{"formula": "Cl2 I1 Na1", "sg": "P63/mmc", "xc": "WC", "average volume per atom [Å³ per atom]": 32.6}
{"formula": "As3 In4 Sb1", "sg": "R3m", "xc": "GFN1-xTB (tight binding)", "average volume per atom [Å³ per atom]": 29.7}
{"formula": "ScPt2Ni", "sg": "Cmmm", "xc": "SevenNet-l3i5 (machine-learned potential)", "average volume per atom [Å³ per atom]": 15.1}
{"formula": "La5 Na1 S8", "sg": "I-4", "xc": "PET-OMat-S+D3(BJ) (machine-learned potential)", "average volume per atom [Å³ per atom]": 23.0}
{"formula": "RbTlCuAuI4", "sg": "C2", "xc": "HSE", "average volume per atom [Å³ per atom]": 42.7}
{"formula": "Al6 Ta1 Ti4 W1", "sg": "C2/m", "xc": "HSE12s+SOC", "average volume per atom [Å³ per atom]": 15.8}
{"formula": "As1 Ga3 In1 Sb3", "sg": "R3m", "case": "-3% (0001) biaxial strain", "xc": "HSE", "average volume per atom [Å³ per atom]": 27.6}
{"formula": "cubic double perovskite Sr2MnTeO6", "xc": "PET-OMat-S (machine-learned potential)", "remark": "not the ground state", "average volume per atom [Å³ per atom]": 13.5}
{"formula": "Nb1 Si4 Ti2 Zr1", "sg": "Pm", "xc": "r²SCAN+SOC", "average volume per atom [Å³ per atom]": 15.7}
{"formula": "Ta2 V1", "sg": "I4/mmm", "xc": "HISS", "average volume per atom [Å³ per atom]": 16.5}
{"formula": "MgSc2Pd3", "sg": "P4/mmm", "case": "+1.2% uniaxial strain along [110]", "xc": "GGA-PBEsol", "average volume per atom [Å³ per atom]": 16.9}
{"formula": "Hf3 O8 W1", "sg": "P-6m2", "xc": "rVV10", "average volume per atom [Å³ per atom]": 12.9}
{"formula": "Ag1 Pd1 Ti4", "sg": "Cmmm", "xc": "HSE", "average volume per atom [Å³ per atom]": 16.5}
{"formula": "Fe1 Mn1 Pt1", "sg": "Imm2", "xc": "GGA-PBEsol", "remark": "not the ground state", "average volume per atom [Å³ per atom]": 13.0}
{"formula": "Zn2SiO4", "sg": "I-42m", "case": "+0.5% uniaxial strain along [001]", "experiment": "unstrained Zn2SiO4 (R-3): volume 12.52 Å³/atom (diffraction)", "xc": "mBEEF", "average volume per atom [Å³ per atom]": 12.6}
{"formula": "Al1 Ge1 Mo6", "sg": "Pm-3", "xc": "sX-LDA", "average volume per atom [Å³ per atom]": 14.7}
{"formula": "Mo1 Si4 Ti1 Zr2", "sg": "Pm", "xc": "GGA-PBEsol", "average volume per atom [Å³ per atom]": 15.7}
{"formula": "Y2PtGa", "sg": "Amm2", "xc": "r²SCAN", "average volume per atom [Å³ per atom]": 22.8}
{"formula": "Hf1 Nb1 Sn1", "sg": "I4mm", "xc": "LDA", "average volume per atom [Å³ per atom]": 19.5}
{"formula": "Al4 Ca1 Ir1 Si2", "sg": "P4/mmm", "xc": "r²SCAN", "average volume per atom [Å³ per atom]": 18.0}
{"formula": "TaNi2Si2", "sg": "I4/mmm", "xc": "r²SCAN", "average volume per atom [Å³ per atom]": 12.7}
{"formula": "Ba1 Eu4 Li1", "sg": "P4/mmm", "xc": "GGA-PBEsol", "average volume per atom [Å³ per atom]": 38.2}
{"formula": "Ca1 La1 S2", "sg": "R-3m", "xc": "OFR2", "average volume per atom [Å³ per atom]": 23.5}
{"formula": "Al8 As6 P1 Sb1", "sg": "R3m", "xc": "GFN1-xTB (tight binding)", "average volume per atom [Å³ per atom]": 22.0}
{"formula": "Cd5Sn3Se8", "sg": "R-3m", "case": "+1.5% biaxial strain in the (0001) plane", "xc": "GGA-PBEsol", "average volume per atom [Å³ per atom]": 24.1}
{"formula": "TiSnPtSe6", "sg": "P312", "xc": "LDA", "remark": "doubtful: it relaxed to a cell whose proportions differ from the given one's by over 8%", "average volume per atom [Å³ per atom]": 22.1}
{"formula": "Zr3O", "sg": "R-3c", "experiment": "volume 17.83 Å³/atom (diffraction)", "xc": "r²SCAN", "average volume per atom [Å³ per atom]": 18.0}
{"formula": "Hf1 Lu1 O6 Sb1", "sg": "P312", "xc": "r²SCAN+D3(BJ)-ATM", "average volume per atom [Å³ per atom]": 12.8}
{"formula": "Cu1 Ir1 Ta1", "sg": "Imm2", "xc": "HSE", "average volume per atom [Å³ per atom]": 14.5}
{"formula": "Ga2 O5 Si1", "sg": "Cmcm", "xc": "GGA-PBEsol", "average volume per atom [Å³ per atom]": 10.1}
{"formula": "Au2 H1 P1 S4", "sg": "P1", "xc": "WC", "average volume per atom [Å³ per atom]": 21.5}
{"formula": "Cd1 Mg3 S1 Te4 Zn1", "sg": "Cm", "xc": "GGA-PBEsol", "average volume per atom [Å³ per atom]": 30.1}